Computed values

| Compound | Space group | System | Theory | Remark | Result | lab value |
|---|---|---|---|---|---|---|
| CaAu3B | P4mm | - | HSE06 | - | volume per atom 17.9 Å3/atom | - |
| InNSc<sub>2</sub>Y | P4/mmm | +1.5% uniaxial strain along [110] | HSE06 | - | minimum optical phonon frequency ω<sub>min</sub> at the Γ point (imaginary modes negative) 113.3 cm⁻¹ | - |
| Hg<sub>4</sub>MgSeTe<sub>4</sub> | Imm2 | - | PET-OMat-S (machine-learned potential) | - | volume per atom 34.9 Å3/atom | - |
| beta-GaS | P6<sub>3</sub>/mmc | -1.5% uniaxial strain along [0001] | HSE06+D3(BJ) | - | theoretical bandgap energy 2.30 eV | unstrained GaS (P63/mmc): band gap 2.5 eV |
| Sb2S3 | P21/c | -0.8% biaxial strain in the (010) plane | HISS+SOC | - | theoretical min. direct gap 2.520 eV | unstrained Sb2S3 (Pnma): smallest direct gap 1.72 eV (single crystal, optical absorption) |
| GaPtTi | P6<sub>3</sub>/mmc | - | HSE06 | - | E<sub>form</sub> -0.95 eV/atom | - |
| PbSb2O6-type CaO<sub>6</sub>Sb<sub>2</sub> | - | - | PBEsol | - | hole eff. mass (directional harmonic avg.) 3.247 m_e | - |
| Ta2ZrWC2 | P3m1 | - | MS-B86bl | - | E<sub>form</sub> -0.46 eV/atom | - |
| mazorite (Ba<sub>3</sub>O<sub>8</sub>P<sub>2</sub>) | - | - | HSE06+BSE | - | binding energy of the lowest Q = 0 exciton 0.812 eV; index of refraction n at a wavelength of 589 nm accounting for electron-hole attraction 1.861 | refractive index 1.514 (at 589 nm, least principal value) |
| BaC<sub>4</sub>Mg<sub>3</sub>N<sub>8</sub> | R-3m | - | WC | doubtful: it includes the strain energy of another functional's geometry | enthalpy of mixing ΔH<sub>mix</sub> from the R-3m end members MgCN<sub>2</sub> and BaCN<sub>2</sub> 103.0 meV per atom | - |
| MgTe<sub>4</sub>Zn<sub>3</sub> | Amm2 | - | HSE06 | - | theoretical bandgap energy 2.24 eV | MgTe4Zn3 (alloy, F-43m): band gap 2.4 eV (UV-vis-NIR transmittance) |
| ClKO<sub>2</sub> | C2/c | - | PBEsol | - | volume per atom 20.7 Å3/atom | ClKO2 (Cmcm): volume 18.07 Å³/atom (293 K, diffraction) |